Simulation summary

HSE06@PBE run on Li2 Nb1 O6 Ta1 (R3, No. 146) finished: theoretical band gap E_g = 5.44 eV
optB88-vdW run on S1 Se3 W2 (Cm, No. 8) finished: volume = 20.7 Å³/atom
PET-OMAD-S (machine-learned potential) run on C1 Ge3 (Pmn2₁, No. 31) finished: heat of formation = 0.40 eV/atom
LDA run on Si4 V1 W1 (F222, No. 22) finished: heat of formation = -0.43 eV/atom
r²SCAN run on Sr2NiP2O8 (C2/m) finished: maximum site-projected spin moment = 1.700 μB
PBE+rVV10L run on La2 Li1 O6 Ru1 (P2₁/c, No. 14), (010) in-plane biaxial strain of -1.5% finished: maximum site-projected spin moment = 1.901 μB; vs observed: unstrained La2 Li1 O6 Ru1 (P21/c): ordered moment 2.2 μB (for Ru, give or take 0.2, by neutron diffraction)
MACE-MPA-0 (machine-learned potential) run on Li1 Nd1 O1 S1 (P4/nmm, No. 129) finished: Voigt–Reuss–Hill shear modulus = 43.14 GPa, VRH Young's modulus = 109.0 GPa, C11 = 165.8 GPa, C12 = 40.28 GPa, C13 = 44.88 GPa, C33 = 108.7 GPa
GFN1-xTB (tight binding) run on Mo3 S8 W1 (P6̄m2, No. 187), (0001) in-plane biaxial strain of -0.8% (remark: doubtful: it relaxed to a cell whose proportions differ from the given one's by over 8%) finished: strain energy per atom = 1.382 meV per atom, average in-plane stress (tensile positive) = -1.626 GPa
PBE0@PBE run on C2 Ge1 Si1 (R3m, No. 160), +1% (112̄0) biaxial strain, out-of-plane dimension fixed finished: theoretical band gap E_g = 2.82 eV
PBE run on MnZn4S5 (P3m1), -2.4% biaxial strain in the (11-20) plane (remark: doubtful: the gap is so narrow that the bands may be inverted) finished: conduction-band effective mass = 2.26 m_0
PBEsol run on S4 Ta1 W1, 2D slab, in-plane strain: +1.5%, biaxial finished: mean distance to the closest neighbouring atom = 2.424 Å, thickness between the outermost atoms = 3.088 Å, minimum distance from S to its nearest neighbors = 2.417 Å, longest S–neighbour distance in the first coordination sphere = 2.469 Å
RPBE run on FeRhPtAl (Pmmm), at 4.5 GPa finished: magnetic moment = 0.94 μ_B/atom
r²SCAN+D3(BJ) run on As1 I3 (R3̄, No. 148), -1% uniaxial strain parallel to [11̄00] finished: conduction-band effective mass = 0.70 m_0
PBE run on Fe1 Mn1 Pt2 (P4/mmm, No. 123) (remark: not the ground state) finished: mean density of states in a window of roughly ±0.2 eV centred on E_F = 0.690 states/eV per atom, ⟨v_F⟩ = 4.406 10⁵ m/s, near-E_F spin polarization = -35.70 %, maximum site-projected spin moment = 3.730 μB
r²SCAN run on Mg1 O3 Zn2 (Imm2, No. 44), under 10 GPa pressure finished: conduction-band effective mass = 0.28 m_0
PET-OMAD-S+D3(BJ) (machine-learned potential) run on Ga1 In1 P1 Sb1 (P3m1, No. 156), under 3 GPa pressure (remark: without LO-TO splitting) finished: top zone-centre optical mode = 360 cm^-1
PBEsol run on Pd1 Sb2 (Pa3̄, No. 205), -1% uniaxial strain parallel to [110] finished: volume = 22.4 Å³/atom; vs observed: unstrained Pd1 Sb2 (Pa-3): volume 22.45 Å³/atom (diffraction)
PBEsol run on C1 Re2 Si1 Y1 (Cmcm, No. 63) finished: unit cell dimension a = 3.914 Å, b-axis length = 10.79 Å, lattice parameter c = 7.230 Å, calculated density = 10.91 g/cc, mean distance to the closest neighbouring atom = 2.190 Å, minimum distance from C to its nearest neighbors = 1.931 Å
PBEsol run on SrZrPd4Ga4 (P4mm) (remark: doubtful: it includes the strain energy of another functional's geometry) finished: heat of formation = -0.63 eV/atom
r²SCAN run on ZrSi3O8 (Fmm2), -1.5% biaxial strain in the (100) plane finished: conduction-band effective mass = 0.69 m_0
PET-OMat-S (machine-learned potential) run on C3 Fe17 Sc2 (R3̄m, No. 166) (remark: without LO-TO splitting) finished: top zone-centre optical mode = 717 cm^-1
PBEsol run on C7 Si6 Sn1 (R3m, No. 160), (0001) in-plane biaxial strain of +2% finished: volume = 11.5 Å³/atom
LDA run on As2 Mn1 Nb1 (P3̄m1, No. 164), (0001) in-plane biaxial strain of -1% finished: theoretical band gap E_g = 0.00 eV
PBE run on Be1 Pb2 Sr1 Ti1 (P4/nmm, No. 129), (001) in-plane biaxial strain of +0.75% (remark: doubtful) finished: mean density of states in a window of roughly ±0.2 eV centred on E_F = 1.040 states/eV per atom, maximum site-projected spin moment = 0.001 μB, strain energy per atom = 13.44 meV per atom, average in-plane stress (tensile positive) = 1.211 GPa, near-E_F spin polarization = -5.13 %
PBEsol run on Sc4InN5 (C2/m), -1.5% uniaxial strain along [010], other dimensions held finished: theoretical band gap E_g = 0.62 eV
optB86b-vdW run on TiSi (Cmmm), +1% biaxial strain in the (010) plane, other dimensions held finished: softest optical mode frequency at q = 0 (negative if unstable) = 126.4 cm^-1
PBE+U run on Co1 Ir1 O4 Zn1 (P4₁22, No. 91) finished: unit cell dimension a = 6.112 Å, lattice parameter c = 8.592 Å
MACE-MPA-0 (machine-learned potential) run on B2 Co1 Fe1 (Pmn2₁, No. 31), (010) in-plane biaxial strain of -0.75% finished: volume = 7.7 Å³/atom
LDA run on Ga2 In2 Se1 Te3 (Fmm2, No. 42) finished: softest optical mode frequency at q = 0 (negative if unstable) = -51.53 cm^-1
HSE06@PBE run on Pt1 S4 Sn1 (P2/m, No. 10), (100) in-plane biaxial strain of -1% finished: theoretical band gap E_g = 1.40 eV
PBE0@PBE run on Cd1 O6 Sn2 Zn1 (R3, No. 146), (0001) in-plane biaxial strain of -1% finished: theoretical smallest direct gap = 3.523 eV
PBEsol run on chalcopyrite CuGaS₂ (I4̄2d, No. 122) finished: calculated density = 4.406 g/cc, mean distance to the closest neighbouring atom = 2.285 Å, unit cell dimension a = 5.310 Å, lattice parameter c = 10.55 Å, avg. NN distance at the S site (4 neighbors) = 2.295 Å; vs observed: density 4.35 g/cm³ (gallite, calculated from X-ray cell), a = 5.36, c = 10.49 Å (chalcopyrite, 298 K)